First-principles data

GGA-PBE predicts that the (0001) surface of β-Ge₃N₄ (P6₃/m) (6.2 Å film) has an electron affinity of 5.2 eV. EAM (force field) predicts that the (11-20) surface of L11 NiCu (7.4 Å film) has a surface energy of 2.8 J/m². rVV10 predicts that a sheet of Ge2SSe (P21/m) (4 layers) has a calculated smallest direct gap of 1.192 eV. Measurements on bulk Ge2SSe (alloy, Pnma) find a smallest direct gap of 1.38 eV (polarised absorption and photoreflectance). r²SCAN predicts that the (010) surface of Ca2PbO4 (Pbam) (4.9 Å film) has an electron affinity of 2.9 eV. SevenNet-l3i5 (machine-learned potential) predicts that Ni3Sn2Sb2 (C2/m) has a volume of 19 Å³ per atom. revTPSS predicts that SbAs (C2/m) has a density of states within about 0.4 eV of the Fermi level of 0.166 states/eV per atom. GGA-PBE gives a sheet of Ca₂CuO₂Br₂ a work function of 5.5 eV. Stillinger-Weber (force field) predicts that Cd8ZnHg3S2Se10 (P1) has a transverse speed of sound in a polycrystal of 2.165 km/s and an elastic Debye temperature of 239.7 K. GGA-PBE gives the (110) surface of WGeSi (I4mm) (11.5 Å film) (remark: doubtful: it includes the strain energy of another functional's geometry) a surface energy of 2.0 J/m². PBE+D3(BJ) gives CsCl (Pm-3m) a shear modulus (Hill average) of 10.10 GPa, a Young's modulus (Hill average) of 25.26 GPa, an elastic constant C11 of 36.53 GPa, an elastic constant C12 of 7.02 GPa, an elastic constant C44 of 7.81 GPa and a Poisson's ratio (Hill average) of 0.250. Experimentally, it has a shear modulus of 9.91 GPa (CsCl type, 293 K, Hill average from single-crystal constants, ultrasonic pulse), a Young's modulus of 25 GPa, a C11 of 36.7 GPa (single crystal, 300 K), a C12 of 9 GPa (CsCl type, 298 K), a C44 of 8 GPa (CsCl structure, single crystal, 298 K, adiabatic, ultrasonic) and a Poisson's ratio of 0.27 (cubic, 293 K, polycrystal average from single-crystal data). GGA-PBEsol predicts that the (010) surface of β-NaFeO2-type MgSiN₂ (16.2 Å film) has an electron affinity of 2.5 eV. MACE-MPA-0 (machine-learned potential) gives Bi₃Se₂S (P-3m1) (remark: without LO-TO splitting) a top optical phonon of 150 cm⁻¹.